Computed values

r2SCAN+rVV10 run on rhombohedral zinc cyanamide (R-3m) finished: volume = 10.5 Å³/atom [observed: ZnCN2 (I-42d): volume 13.16 Å³/atom (293 K, diffraction)]